Simulation summary

| Formula | Space group | System | Theory | Volume per atom [A^3/atom] | experiment |
|---|---|---|---|---|---|
| Pb2TeI2 | R-3m | - | optB88-vdW | 41.3 | - |
| LaNiO4 | P-1 | - | PBEsol | 12.8 | - |
| Cd8Se3Te5 | P3m1 | - | r2SCAN | 32.8 | - |
| ZnTe | F-43m | - | bond-order (force field) | 27.4 | volume 28.22 Å³/atom (diffraction) |
| Ac4Se3SBr4 | I-42m | - | PET-OMat-S (machine-learned potential) | 34.1 | - |
| tantalum pentoxide | Cmmm | +2.4% equibiaxial strain in (010) | PBEsol | 14.2 | unstrained Ta2O5 (Pmmm): volume 12.73 Å³/atom (diffraction) |
| Sn2SeS | I4_1/amd | - | HSE06 | 25.9 | - |
| VPd2 | Immm | - | PET-MAD-S 1.6 (machine-learned potential) | 14.1 | volume 14.18 Å³/atom (diffraction) |
| RaAlInTe4 | I222 | +1.2% uniaxial deformation along [100] | r2SCAN+rVV10 | 37.9 | - |
| YSbOS2 | P4/nmm | - | MACE-MPA-0+D3(BJ) (machine-learned potential) | 20.2 | - |
| Rb2KAu3Bi2 | R-3m | at 2 GPa | MACE-MPA-0 (machine-learned potential) | 31.8 | - |
| γ''-NbNi3 | I4/mmm | - | PET-OMat-S (machine-learned potential) | 12.4 | volume 12.14 Å³/atom (diffraction) |
| kesterite silver zinc tin sulfide | - | pressure: 8 GPa | LDA | 19.7 | - |
| Mg3Hg2SSe4 | R3m | - | BEEF-vdW | 28.1 | - |
| BaPtPb3 | I4mm | - | optPBE-vdW | 31.2 | - |
| CaMgAsCl | R-3m | - | HSE06+D3 | 24.8 | - |
| Hf2SnTiO8 | Cmm2 | - | SevenNet-0 (machine-learned potential) | 12.2 | - |
| Ca3Zn5O8 | P3m1 | - | r2SCAN+rVV10 | 13.7 | - |
| NbMoGe4 | C2/m | - | SevenNet-0 (machine-learned potential) | 16.3 | - |
| Cs2ZnF4 | I4/mmm | - | PET-MAD-S 1.6 (machine-learned potential) | 18.8 | - |
| Ba2CoIn | R3m | - | vdW-DF-cx | 35.1 | - |
| TaMoSi2 | Pmm2 | - | PBEsol | 15.0 | - |
| Cs3AuC4N4 | R3c | - | PBEsol | 24.8 | - |
| Ni2GeSb | P-6m2 | - | PBEsol | 15.2 | - |
| InAlO3 | P6_3/mmc | pressure: 3 GPa | PBEsol | 10.8 | - |
| PbMg3SeTe3 | Pmm2 | - | r2SCAN+rVV10 | 34.6 | - |
| SrCu2 | P6/mmm | - | LDA | 20.3 | - |
| CdZn3Te3S | Amm2 | - | r2SCAN | 27.7 | - |
| RbBrF2 | P6_3/mmc | -1% equibiaxial strain in (0001) | AM05 | 27.6 | - |
| VNi5 | P-62m | - | HISS | 10.5 | - |
| WPt2 | Immm | -0.75% uniaxial deformation along [100] | PET-OMAD-S (machine-learned potential) | 14.9 | - |
| lithium thiogallate | I-42d | - | HSEsol | 19.5 | LiGaS2 (Pna21): volume 20.01 Å³/atom (diffraction) |